Simulation summary

[rVV10] monoclinic ZrSnS4 (C2/m): calculated maximum bandgap in the neighbourhood of the Fermi energy = 0.780 eV, calculated highest occupied to lowest unoccupied eigenvalue gap = 0.780 eV
[HSE] orthorhombic Mg2RuH4 (Cmcm), Fe dopant on a Ru site (FeRu), 1 in 8: calculated maximum bandgap in the neighbourhood of the Fermi energy = 1.669 eV, calculated highest occupied to lowest unoccupied eigenvalue gap = 1.669 eV
[HSE] chalcopyrite cadmium tin diphosphide, Te dopant on a Cd site (TeCd), 1 in 8: calculated maximum bandgap in the neighbourhood of the Fermi energy = 0.855 eV, calculated highest occupied to lowest unoccupied eigenvalue gap = 0.855 eV [observed: undoped CdSnP2 (chalcopyrite, I-42d): band gap = 1.17 eV (298 K, direct)]
[HSE] monoclinic H2Cd2SO6 (C2/c), Zn dopant on a Cd site (ZnCd), 1 in 8: calculated maximum bandgap in the neighbourhood of the Fermi energy = 4.661 eV, calculated highest occupied to lowest unoccupied eigenvalue gap = 4.661 eV
[HSE12s] tetragonal KHBr2 (I4/mcm), Se dopant on a Br site (SeBr), 1 in 16: calculated maximum bandgap in the neighbourhood of the Fermi energy = 3.387 eV, calculated highest occupied to lowest unoccupied eigenvalue gap = 1.521 eV, total magnetic moment per cell = 1 Bohr magnetons, largest local spin magnetic moment μ_spin = 0.140 Bohr magnetons
[RS-DDH] rhombohedral Ca3Y3AgS8 (R-3m): calculated maximum bandgap in the neighbourhood of the Fermi energy = 1.371 eV, calculated highest occupied to lowest unoccupied eigenvalue gap = 1.371 eV
[DD-RSH-CAM] orthorhombic RbNa2AuO2 (Pnnm), Ca dopant on a Na site (CaNa), 1 in 16: calculated maximum bandgap in the neighbourhood of the Fermi energy = 3.569 eV, largest local spin magnetic moment μ_spin = 0.029 Bohr magnetons
[RS-DDH] orthorhombic ScGa2AlN4 (Cmmm), Fe dopant on a Ga site (FeGa), 1 in 8: calculated maximum bandgap in the neighbourhood of the Fermi energy = 1.643 eV, calculated highest occupied to lowest unoccupied eigenvalue gap = 1.643 eV, total magnetic moment per cell = 5 Bohr magnetons, largest local spin magnetic moment μ_spin = 3.956 Bohr magnetons
[HSE] dialuminum trisulfide, Zn dopant on an Al site (ZnAl) (6-fold site) in a sheet, 1 in 8: calculated maximum bandgap in the neighbourhood of the Fermi energy = 3.262 eV, calculated highest occupied to lowest unoccupied eigenvalue gap = 0.121 eV, total magnetic moment per cell = 1 Bohr magnetons, largest local spin magnetic moment μ_spin = 0.193 Bohr magnetons
[r²SCAN] Mn2FeC6N6 (P-31m), neutral N-on-C antisite, 30-atom cell (remark: doubtful: the run may have ended in a false, metastable or unconverged electronic or spin state): calculated maximum bandgap in the neighbourhood of the Fermi energy = 1.707 eV, calculated highest occupied to lowest unoccupied eigenvalue gap = 0.348 eV
[HSE] Zn3V2O8 (Cmce), As substituting for O (4-fold site), 1 in 16: calculated maximum bandgap in the neighbourhood of the Fermi energy = 1.099 eV, calculated highest occupied to lowest unoccupied eigenvalue gap = 0.135 eV, total magnetic moment per cell = 1 Bohr magnetons, largest local spin magnetic moment μ_spin = 0.351 Bohr magnetons [observed: undoped Zn3V2O8 (Cmce): band gap = 2.96 eV (powder, UV-vis absorption edge with integrating sphere)]
[HSE] HfGaF5 (C2/c), Ti substituting for Hf, 1 in 4: calculated maximum bandgap in the neighbourhood of the Fermi energy = 3.395 eV, calculated highest occupied to lowest unoccupied eigenvalue gap = 3.395 eV